Benchmark for NZP-type BaZr4(PO4)6

### Volume
| source | value | notes |
|---|---|---|
| r²SCAN | 14.96 Å³/atom | calculated |
| lab | 14.77 Å³/atom | diffraction |